Simulation summary

Formula & Space group & Case & Theory & Result & observed \\
\hline
Cs2NiBrCl5 & I4mm & +2.4% biaxial strain in the (001) plane & WC & calculated smallest direct gap 0.696 eV & - \\
Cu2Al2SiGeSe8 & C2 & - & HSE & calculated smallest direct gap 2.327 eV & - \\
AgHgPS4 & I-4 & fixed NaHgPS4 cell & HSE & calculated smallest direct gap 2.626 eV; hole mass (harmonic mean over directions) 0.882 m_e & unstrained AgHgPS4 (Pc): band gap = 2.63 eV (optical band gap) \\
BaAg2SiO3Se & Cmm2 & biaxially strained by +1% in the (100) plane & HSE & calculated smallest direct gap 1.575 eV; hole mass (harmonic mean over directions) 1.110 m_e; energy relative to the unstrained cell 0.798 meV/atom; mean in-plane stress, positive in tension 0.691 GPa & - \\
Cs3NaS2 & P-4m2 & - & HSE & calculated smallest direct gap 2.711 eV & - \\
Ba2UCdO6 & Fm-3m & - & DSH & calculated smallest direct gap 5.038 eV & - \\
FrRbK2Cl4 & P2/m & on the lattice of CsRbK2Cl4 & DD-RSH-CAM & calculated smallest direct gap 8.297 eV; median energy of the optical transitions 14.34 eV & - \\
cesium indium bromide CsInBr3 & R-3 & - & r2SCANh & calculated smallest direct gap 1.888 eV & - \\
famatinite-type In3GaAs4 & - & uniaxial [001] strain of -3% & CAM-B3LYP & calculated smallest direct gap 2.528 eV & unstrained In0.75Ga0.25As (alloy, F-43m): band gap = 0.57 eV (12 K, band-to-band photoluminescence peak) \\
C8H26Al2N4 & P-1 & pressurized to 4.5 GPa & r2SCAN+D3(BJ) & calculated smallest direct gap 4.396 eV & - \\
SrPbSnO4 & Cmcm & - & DD-RSH-CAM & calculated smallest direct gap 4.744 eV & - \\
C26H20N2O4Se4 & C2/c & fixed C26H20N2O4S4 cell & DD-PBE0 & calculated smallest direct gap 2.187 eV & - \\